Simulation summary

monoclinic Cd₄Cu₂S₅O (space group C2/m, No. 12) was studied in SOGGA (remark: doubtful: it includes the strain energy of another functional's geometry), where its ΔE_f equals -0.30 eV/atom.

rhombohedral Hg₂Zn₃S₂Te₃ (space group R3m, No. 160) (uniaxial strain ∥ [11̄00]: -3%) was studied in DFT (r2SCAN), where its lattice parameter c equals 52.77 Å, its theoretical density equals 6.373 g/cm3, its average nearest-neighbor distance ⟨d_NN⟩ equals 2.511 Å, its smallest first-neighbour distance of zinc equals 2.309 Å, its first-shell Zn bond distance (max.) equals 2.634 Å and its average Poisson strain equals 0.995 %.

Within DFT (PBEsol), monoclinic Sr₂FeCuO₄ (space group C2/m, No. 12) is found to have a maximum local spin moment of 2.360 μ_B.

ScSi2 (space group I41/amd) was studied in PET-MAD-S 1.6 (machine-learned potential), where its V/N equals 17.1 Å³ per atom. In the lab, ScSi2 (P6/mmm) shows a volume of 14.97 Å³/atom (diffraction).

tetragonal Ta₈Ru₃In (space group P4/mmm, No. 123) was studied in DFT (PBEsol), where its V/N equals 16.9 Å³ per atom.

Within LDA (VWN), Bi2O2Se (space group I4/mmm) (+0.75% shear strain between [001] and [100]) is found to have an electron effective mass m* of 0.16 m_e. Experiment gives unstrained Bi2O2Se (I4/mmm) an electron mass of 0.13 m_e (in the basal plane, Shubnikov-de Haas oscillations).

Within DFT (PBEsol), BaLaNiPO6 (space group Cm) (remark: doubtful) is found to have a directionally averaged hole effective mass (harmonic mean) of 3.194 m_e.

Within DFT (PBEsol), orthorhombic Ba₃Sb₂Si₂ (space group Immm, No. 71) is found to have a density of states within about 0.2 eV of the Fermi energy of 0.668 states/eV per atom.

Within DFT (r2SCAN), RhZn7 (space group Fm-3m) (remark: doubtful) is found to have a density of states within about 0.2 eV of the Fermi energy of 0.307 states/eV per atom.

Within DFT (r2SCAN), tetragonal Fe₃GeO₄ (space group I4̄2m, No. 121) (6 GPa) (remark: not the ground state) is found to have an a of 4.540 Å, a lattice parameter c of 9.529 Å, a theoretical density of 5.143 g/cm3, an average nearest-neighbor distance ⟨d_NN⟩ of 1.969 Å, a smallest first-neighbour distance of oxygen of 1.930 Å and a first-shell O bond distance (max.) of 2.217 Å.

tetragonal tantalum dioxide (TaO₂) (space group I4₁/a, No. 88) was studied in HSEsol, where its calculated minimum vertical band gap equals 1.510 eV and its directionally averaged hole effective mass (harmonic mean) equals 2.436 m_e. In the lab, TaO2 (P42/mnm) shows a band gap of 0.3 eV (film, spectroscopic ellipsometry).

Sn2Zn2SeTe3 (space group P3m1) was studied in r2SCAN+rVV10, where its a equals 4.154 Å, its lattice parameter c equals 18.79 Å, its theoretical density equals 4.909 g/cm3 and its average nearest-neighbor distance ⟨d_NN⟩ equals 2.695 Å.

cubic Lu₂Ni₂O₇ (space group Fd3̄m, No. 227) was studied in DFT (PBEsol) (remark: without LO-TO splitting), where its highest optical phonon frequency at Γ equals 636 cm⁻¹.

PbSnMgTe3 (space group C2/c) (C2 order with 71% unlike pairs) was studied in DFT (PBEsol) (remark: doubtful: a label or description may not fit the structure that was computed), where its strong-absorption onset (α = 10 μm⁻¹) equals 1.023 eV, its optical reflectivity at a wavelength of 589 nm equals 60.80 %, its refractive index n (λ = 589 nm) equals 4.959, its Im(ñ) at 589 nm equals 3.885, its refractive index n (λ = 193 nm) equals 1.143 and its Im(ñ) at 193 nm equals 2.182.

Within DFT (PBEsol), In2NBi (space group P3m1) (remark: doubtful: it relaxed to a cell whose proportions differ from the given one's by over 8%) is found to have a ΔE_f of 0.11 eV/atom.

MgSc2Se4 (space group I-4) was studied in DFT (PBEsol), where its ΔE_f equals -1.31 eV/atom.